BaZnPb₆ (P4/mmm, no. 123); HISS+SOC; cell volume per atom 33.3 Å³/atom
L10 PtFe (P4/mmm, no. 123); optB88-vdW (remark: not the ground state); net magnetization 0.00 μB per atom; vs lab value: net moment 1.7 μB/atom